First-principles data

formula	symmetry	system	observed	theory	remark	result
bixbyite diindium trioxide	Ia-3	Si_In, charge +1, S6 symmetry, local vibrational mode: the 2nd highest of 3 found about its light atoms, in a phonon gap	-	HSE06 at r2SCAN's lattice	its lab check passed, but had no case like this; further local modes may be missing; may lie within the host's longitudinal optical band	harm. freq. 268 cm-1
4-layer stack of H-MoTe2 in AbA BcB CaC AbA stacking	-	registry given bottom first, anions in caps	-	optB86b-vdW	not checked against measurements	computed energy gap 0.84 eV
Si27C18O45H54 model of organosilicate glass (SiCOH) with a methyl-to-silicon ratio of 2:3	-	reaction Si-O + CH3OH → Si-OCH3 + H-O of one molecule with one Si-O bond, a single typical 1.62 Å bond between the attacked Si (bound to 4 O) and the leaving O (bound to 2 Si, bond angle 145°)	-	r2SCAN+rVV10	barely checked against measurements; the glass is a bond-switching model; probably about 0.2 eV too low, to judge by coupled cluster on molecules	energy of the transition state with respect to the separated reactants (free molecule and glass) 1.30 eV; activation energy relative to the molecule's lowest-energy state next to the bond 1.87 eV
gaseous CF3CH=CHF	-	name: (E)-1,3,3,3-tetrafluoropropene	-	ωB97M-V//ωB97X-D3(BJ)	-	vertical IE 11.13 eV; IP_ad 10.68 eV
Cu on In's site in free-standing monolayer InSe	-	-	-	dielectric-dependent range-separated hybrid r2SCAN	such values missed their lab check	transition level ε(−2/−1) measured from the VBM 2.92 eV; transition level ε(−2/−1) measured down from the CBM 0.26 eV; defect level ε(-1/-2) with respect to the vacuum level -4.03 eV
AlF2 on Pt(111)	-	-	-	RPBE//rev-vdW-DF2	the same calculation in rev-vdW-DF2 missed its lab check	formation energy relative to Al(s), HF(g) and H2(g) -3.75 eV
Hf4Al3	P6/mmm	-	a = 5.334, c = 5.429 Å (powder)	r²SCAN	-	a 5.338 Å; unit-cell parameter c 5.398 Å
splitting of surface-bound (CH3)3CNH2 into surface-bound CH3C(CH3)CH3 and NH2 on the nitrogen-terminated (10-11) face of the epsilon phase of TaN	-	-	-	optB88-vdW//rev-vdW-DF2	the same calculation in rev-vdW-DF2 missed its lab check; further bonds break past the saddle	transition-state energy relative to the adsorbed reactant 1.13 eV; transition-state energy referenced to the vapour-phase reactant -0.94 eV
low-density a-InGaZnO4 (ρ = 5.24 g/cm³)	-	O atom (bonded to 1 In, 1 Ga and 2 Zn at 1.87 to 2.29 Å), quenched, defect-free, sample ID 1	-	LAK on r2SCAN geometries	such values missed their lab check; a learned potential made the glass	¹⁷O C_Q 1.97 MHz
wurtzite GaN alloyed with Ca and Hf at 8.33% and 8.33% of the cation sites, respectively	-	(0001) thin film under +2% biaxial strain, one quasirandom Ga40Ca4Hf4N48 supercell	-	r²SCAN	not checked against measurements	thickness-extensional coupling factor squared, k_t² 6.4 %
cleavage of hydrogen from surface-bound CHNH, with HCN and H both staying adsorbed, on RuAl(100) terminated by aluminum	-	-	-	optB88-vdW//rev-vdW-DF2	not checked against measurements	reaction energy with each species adsorbed separately 0.35 eV
V_Pd in a-Pd78Cu6Si16	-	mean value over the sites sampled	-	RPBE on r2SCAN geometries	not checked against measurements; a learned potential made the glass; sites were chosen for an easy hop of the host's atom	formation energy referenced to bulk Pd 0.97 eV
free-standing (001) slab of antipolar orthorhombic (Pbca) Hf0.5Zr0.5O2 with 6 cation layers	-	indexed with a = 10.0 Å, b = 5.2 Å, c = 5.1 Å, alternating Hf/Zr planes, -1.5% in-plane biaxial strain, unpassivated	-	one-shot HSE06 on r2SCAN+rVV10 orbitals and geometries	this method missed its lab check; the k-mesh can miss a band edge	ionization energy (IE) from the bulk VBM to the mean vacuum level of the two faces 8.44 eV
lone ruthenium adatom on suspended monolayer 1H-WSe2 with a tungsten monovacancy	-	-	-	r2SCAN+rVV10	not checked against measurements; the saddle is unconfirmed; leaving the opening costs more	through-sheet diffusion barrier from the deepest site 5.76 eV
m-zirconium(IV) oxide	-	Cl_O, charge 0, spin 1/2, on the O site with 3 Zr at a mean 2.09 Å, about C1 symmetry, nucleus: Zr with 7 O at 2.06 to 2.28 Å, 3.12 Å from the atom with the most spin	-	DD-PBE0 on HSE06 geometries	-	integrated spin magnetization in the atom's Voronoi volume 0.170 electrons
a-Si3N4 with an areal density of 4.3 per nm² for NH2 and 4.3 per nm² for NH	-	bis(2,4-dimethylpentadienyl)ruthenium adsorbed on a full inhibitor layer of acetic acid (bound by AcOH + NH2* → C2H3O2* + NH3; 4.3 per nm²), slab cell with a surface area of 1.16 nm²	-	rev-vdW-DF2//r2SCAN+rVV10	not checked against measurements; one patch of a glass that a learned potential made; the slab has a lower form	non-dissociative adsorption energy (negative if bound) -0.67 eV
atomic Cl adsorbed on α-cristobalite SiO2(101) with 4.9 F per nm²	-	coverage 0.61 per nm²	-	r2SCAN+rVV10	-	net QTAIM charge of the adsorbate -0.03 e; E_vac(after adsorption) − E_vac(before adsorption) 0.02 eV; absolute net spin population of the adsorbate from Hirshfeld analysis 0.92 μ_B
β-Ga2O3	C2/m	Cr on Ga's site, charge 0, spin 3/2, on the Ga site with 6 O at a mean 2.00 Å, about Cs symmetry, nucleus: O with 2 Ga at 1.83 Å and 1 Cr at 1.96 Å, 1.96 Å from the atom with the most spin	-	HSE06	-	¹⁷O A-tensor eigenvalue of smallest magnitude 1.39 MHz; ¹⁷O principal hyperfine coupling constant (middle by magnitude) 4.14 MHz; principal component of A(¹⁷O) with the largest absolute value 5.60 MHz; core-polarization contribution to the ¹⁷O isotropic hyperfine coupling constant 0.53 MHz
production of SiH3⁻ plus SiF2 by dissociative attachment of a free electron to vapor-phase Si(SiH3)F2	-	-	-	CCSD(T)//ωB97X-D3(BJ)	not checked against measurements	thermodynamic threshold energy at 0 K -0.23 eV
clean TiN(100)	-	reaction Mo(cht)(CO)3 → Mo(cht)(CO)2* + CO* (Mo(cht)(CO)3 = tricarbonyl(cycloheptatriene)molybdenum), supercell area 1.16 nm², p_gas = 10 Pa	-	transition-state theory on r2SCAN+rVV10	this method missed its lab check on sticking probabilities	common logarithm of the rate coefficient for the reverse process (per second) at 250 °C -3.2
CsCl-type LaAg	Pm-3m	cell and coordinates from the r²SCAN meta-GGA	-	r2SCAN + SOC	the lattice has imaginary phonons at 295 K in one or more functionals	resistivity–mean free path product, constant-λ approximation 12.2 ×10⁻¹⁶ Ω m²
CCHCH2CCCH2CHC adsorbed on Ir(211)	-	-	-	RPBE//rev-vdW-DF2	the same calculation in rev-vdW-DF2 missed its lab check	energy of formation from CH4(g) and H2(g) 10.32 eV
gaseous ZnEt2(OMe2)	-	name: (dimethyl ether)diethylzinc	-	ωB97M-V//ωB97X-D3(BJ)	-	C 2p AO contribution to the ionized MO (vertical ionization) 79 %; H 1s AO contribution to the ionized MO (vertical ionization) 10 %; C 2s AO contribution to the ionized MO (vertical ionization) 6 %; contribution from outside the free atoms' occupied shells to the orbital emptied by vertical ionisation 5 %; RMS radius of the orbital vacated by vertical ionization 2.3 Å
hydrogen interstitial (H_i) in a-In-Ga-Zn-O with In:Ga:Zn = 1:4:1	-	site-averaged (3 sites), 1 In around each site	-	HSE06	a learned potential made the glass; not checked against measurements; in r2SCAN it would probably ionise first at some sites	ΔE‡ of the lowest-barrier H hop among metals, defect charge -1 0.54 eV
a shorted capacitor of polar (Pca21) ZrO2 (001) between Si-ended NiSi2(001) electrodes	-	8 cation planes thick, fluorite-type NiSi2 strained to fit the film, abrupt single-domain model, polarization counted from cubic fluorite, planes counted from the interface that the polarization points away from	-	r2SCAN+rVV10	not checked against measurements; the electrode is strained by up to 5.8%; an electrode reconstructed	polar cation–anion off-centring along the film normal in cation layer 2 0.28 Å; polar cation–anion off-centring along the film normal in cation layer 3 0.29 Å; polar cation–anion off-centring along the film normal in cation layer 4 0.29 Å; polar cation–anion off-centring along the film normal in cation layer 5 0.29 Å; polar cation–anion off-centring along the film normal in cation layer 6 0.30 Å; polar cation–anion off-centring along the film normal in cation layer 7 0.28 Å
monoclinic (P21/c) HfO2 with Al on 3.12% of the cation sites and Nb on 3.12% of the cation sites	-	stress-free, one quasi-random Hf30AlNbO64 cell	-	HSE06	not checked against measurements	shortest pseudocubic lattice parameter 5.111 Å; intermediate pseudocubic lattice parameter 5.147 Å; longest pseudocubic lattice parameter 5.300 Å
gas-phase reaction e + CdS → S⁺ + Cd + 2e	-	-	-	r2SCAN-D4//ωB97X-D3(BJ)	not checked against measurements	thermodynamic threshold energy at 0 K 11.54 eV
BF3 adsorbed on amorphous Al2O3 with 7.2 F per nm²	-	coverage 0.90 per nm², intact	-	r2SCAN+rVV10	one small patch, and a learned potential made the glass; the surface is metastable, as it has a lower form; a bond of the surface opens	shortest F_ads–Al_surf bond distance 1.80 Å; shortest B_ads–O_surf bond distance 1.43 Å; largest B-F bond length change upon adsorption 0.226 Å
Hf6CoBi2	P-62m	r2SCAN structure	-	HSE06	-	specific Sharvin conductance, (0001) plane 0.723 ×10¹⁵ S/m²; specific Sharvin conductance, (10-10) plane 0.161 ×10¹⁵ S/m²; specific Sharvin conductance, (11-20) plane 0.160 ×10¹⁵ S/m²; specific Sharvin conductance, (10-11) plane 0.643 ×10¹⁵ S/m²
amorphous HfO2 with 6.7×10¹⁴ OH/cm²	-	(cyclopentadienyl)tris(dimethylamido)hafnium adsorbed on a full inhibitor layer of (dimethylamino)trimethylsilane (bound by SiMe3(NMe2) + H* → SiC3H9* + C2H7N; 2.5 per nm²), slab cell with a surface area of 1.19 nm²	-	r2SCAN+rVV10	not checked against measurements; one patch of a glass that a learned potential made	non-dissociative adsorption energy (negative if bound) -0.86 eV
rutile-structured TiO2	-	(110) film clamped to the lattice of RuO2, space group Cmm2	-	LDA	not checked against measurements	deformation energy vs. the unstressed lattice 95.4 meV per formula unit; in-plane stress (σxx + σyy)/2 (tensile positive) 4.5 GPa; in-plane strain εa imposed through the basal lattice constant (tensile > 0) -2.67 %; c-parameter misfit strain imposed on the film plane (+ tensile, − compressive) 5.42 %
gas-phase reaction SnF4(NHMe2) → SnF4 + HNMe2	-	-	-	ωB97M-V//PBE0-D3(BJ)	not checked against measurements	bond strength as the dissociation enthalpy at T = 298 K 138.9 kJ/mol; Gibbs free energy change of the reaction at 298 K and 1 bar 91 kJ/mol; Gibbs free energy change of the reaction at 500 K and 1 bar 57 kJ/mol; Gibbs free energy change of the reaction at 700 K and 1 bar 24 kJ/mol